DFT results

| Crystal | Space group | System | Theory | Remark | Result | measured |
|---|---|---|---|---|---|---|
| 4H-Ge | - | under biaxial strain of +2% in the (0001) plane, other dimensions fixed | Tersoff (force field) | - | strain energy Es 10.54 meV atom⁻¹; mean in-plane stress (negative in compression) 3.567 GPa | - |
| Ge2Ga2O5 | P-3m1 | - | r2SCAN+rVV10 | - | hole eff. mass (directional harmonic avg.) 1.165 m₀ | - |
| Sn5MgS6 | P4mm | - | rev-vdW-DF2 | doubtful: the gap is so narrow that the bands may be inverted | hole eff. mass (directional harmonic avg.) 0.489 m₀ | - |
| TiNb | Cmmm | - | PBEsol | - | atomic volume 17 A^3/atom | - |
| GeSiO4 | Pmn21 | - | PBEsol | - | hole eff. mass (directional harmonic avg.) 1.270 m₀ | - |
| 4H-Au | P63/mmc | - | vdW-DF-cx | - | average Fermi velocity 12.98 10⁵ m/s | - |
| cubic BaSnO3 | Pm-3m | +1% uniaxial strain along [111] | CHGNet 0.3.0 (machine-learned potential) | - | strain energy Es 0.587 meV atom⁻¹; stress along the uniaxial loading direction (positive for tension) 1.274 GPa | - |
| AgAl5 | C2/m | - | RPBE | - | average DOS within approximately ±0.2 eV of the Fermi level 0.342 states/eV per atom | - |
| ZrPtS4 | P2/m | under uniaxial strain of -2% in the [010] direction | PBE+D3(BJ) | doubtful | hole eff. mass (directional harmonic avg.) 0.557 m₀ | - |
| Ga7N3As3Bi | R3m | - | MACE-MPA-0 (machine-learned potential) | - | Hill-averaged shear modulus GH 17.44 GPa; VRH Young's modulus 45.58 GPa; elastic tensor component C11 69.17 GPa; elastic tensor component C12 28.84 GPa; elastic tensor component C13 20.16 GPa; elastic tensor component C33 76.69 GPa | - |
| ZnSe2 | P63/mmc | - | LDA (VWN) | - | calculated E_gap 0.0 eV | - |
| RbPbI2Br | Pmmm | at 1.5 GPa, starting from the P21/m structure | r2SCAN+D3(BJ) | - | calculated E_gap 2.4 eV | - |
| Cr2MnPt3Ni2 | Cmmm | - | LDA | not the ground state | net magnetization 0.7 μ_B/atom | - |
| PbFCl-type BaFI | - | - | PBEsol+D3 | - | atomic volume 27 A^3/atom | volume = 28.74 Å³/atom (diffraction) |
| ordered Mg0.5Zn0.5O | P-4m2 | under biaxial strain of +1.2% in the (001) plane | MACE-MPA-0 (machine-learned potential) | - | strain energy Es 1.007 meV atom⁻¹; mean in-plane stress (negative in compression) 1.077 GPa | - |
| TiWSi4 | Amm2 | - | WC | - | average DOS within approximately ±0.2 eV of the Fermi level 0.565 states/eV per atom | - |
| In6Sb5N | P31m | - | r2SCAN | - | average DOS within approximately ±0.4 eV of the Fermi level 0.073 states/eV per atom | - |
| TiWO5 | Pmn21 | - | PET-MAD-S 1.6 (machine-learned potential) | - | lowest ω_opt(Γ) (< 0 if imaginary) 26.58 cm-1 | - |
| Ba2ZrTiO6 | Amm2 | - | HSE06 | - | calculated minimum direct energy gap 4.627 eV | - |
| ordered GaP0.4As0.6 | Cm | under uniaxial strain of +1.5% in the [100] direction | PBEsol | - | atomic volume 22 A^3/atom | - |
| LiCu7O4 | P2/m | - | MACE-MPA-0+D3(BJ) (machine-learned potential) | - | atomic volume 13 A^3/atom | - |
| WTiO4 | P2/c | - | PBEsol | - | E_f -2.6 eV atom⁻¹ | - |
| TiCu | P-6m2 | - | PBE | - | elastic tensor component C44 36.39 GPa | - |
| Rb2MnF6 | Fm-3m | under biaxial strain of -1.6% in the (111) plane | AM05 | - | maximum site-projected spin moment 2.625 μ_B; strain energy Es 1.074 meV atom⁻¹; mean in-plane stress (negative in compression) -0.631 GPa | - |